Computed values

PET-OMat-S (machine-learned potential) gives ordered Zn₀.₆Hg₀.₄S₀.₈Se₀.₂ (I4̄m2) a Hill shear modulus of 19.86 GPa, a Young's modulus (Voigt–Reuss–Hill average) of 53.49 GPa, a C11 of 95.23 GPa, a C12 of 29.25 GPa, a C13 of 48.94 GPa and a C33 of 80.21 GPa.
PBEsol+DMFT gives Mn3Pt5 (P2/m) (-0.5% biaxial strain in the (001) plane) a largest lasting magnetic moment of any d shell in the paramagnetic regime of 3.806 μB and a largest instantaneous d-shell magnetic moment of 3.932 μB.
PET-OMat-S (machine-learned potential) gives Fe₂VCSn (P4/mmm) (remark: not the ground state) a ΔE_f of -0.07 eV per atom.
Measurements on unstrained Zr2Si (tetragonal, I4/mcm) find a band gap of 0 eV (metallic, no gap). r2SCAN predicts that dizirconium silicide (I4/mcm) (+1.2% uniaxial strain parallel to [110]) has a calculated band gap of 0.00 eV.
SCAN+rVV10 gives P₁₃C₂ (R3̄m) a ΔE_f of 0.81 eV per atom.
HSE06 predicts that MgHgS2 (Cm) has a cell volume per atom of 24.2 A^3/atom.
Experiment gives Ba2GaSe4 (P21/c) a band gap of 1.63 eV (UV/vis/NIR diffuse reflectance). HSE06 gives Ba₂GaSe₄ (P2₁/c) a calculated E_g (direct) of 1.941 eV.
r2SCAN predicts that ordered Hf₀.₇₅Ti₀.₂₅O₂ (P4̄m2) has a cell volume per atom of 10.7 A^3/atom.
PBEsol predicts that In₂CrTeO₈ (Cmmm) has a ΔE_f of -1.51 eV per atom.
PET-MAD-S 1.6 (machine-learned potential) gives CuGeSiP3 (P1) (Cm order with 71% unlike pairs) a cell volume per atom of 18.5 A^3/atom.
mBEEF gives Hf₃Rh (Cmcm) a cell volume per atom of 19.2 A^3/atom.
PBEsol predicts that VPt8 (I4/mmm) has a ΔE_f of -0.29 eV per atom.
TM gives ordered In₀.₂Ga₀.₄Al₀.₄P (C222) an electron effective mass m* of 0.36 m_0.
HSE06 predicts that TiZrVTe₆ (Cm) has a DOS within ~0.2 eV of E_F of 0.185 states/eV per atom, a spin polarization near the Fermi level of 7.91 % and a largest atomic spin magnetic moment of 1.978 μB.
r2SCAN+rVV10 predicts that MnNb₄ (C2/m) has a calculated band gap of 0.00 eV.
MACE-MPA-0 (machine-learned potential) gives Ce2Cu2O2TeS (Imma) a ΔE_f of -1.93 eV per atom.
PBEsol predicts that MnNiTe (R3m) has a cell volume per atom of 17.1 A^3/atom.
r2SCAN gives AgIn (P4mm) (optimized from a Cmm2 structure) a calculated band gap of 0.00 eV.
r2SCAN gives CaSrZr2O6 (I-42m) (at 4 GPa) a calculated band gap of 4.38 eV.
PBEsol predicts that Zr₃Ta₅N₆ (C2/m) has a lowest optical-branch frequency at the BZ center (negative for an imaginary mode) of 60.67 1/cm.
r2SCAN gives Mo₄Ru₅Ag (C2/m) a cell volume per atom of 14.7 A^3/atom.
PET-OMat-S (machine-learned potential) gives NaAl2S3I (Cm) a ΔE_f of -1.10 eV per atom.
HSE06 predicts that TiAgAl3 (P3m1) (at 20 GPa) has a calculated band gap of 0.00 eV.
r2SCAN+rVV10 gives TaMo₂Te₆ (P6̄m2) a cell volume per atom of 27.2 A^3/atom.